Tl2CdSiTe4 (I-42m): calculated and measured properties

Lattice constant a. Calculations give 8.573 Å with HSE06. Measurements give 8.412 Å (powder, X-ray diffraction).

Density. Calculations give 7.17 g/cm³ with HSEsol, 6.99 g/cm³ with r2SCAN+rVV10, 6.72 g/cm³ with r2SCAN, 7.26 g/cm³ with PBEsol and 6.723 g/cm³ with HSE06. In the lab it is 7.075 g/cm³ (tetragonal, X-ray density).

Lattice constant c. Calculations give 7.123 Å with HSE06. In the lab it is 7.029 Å (tetragonal).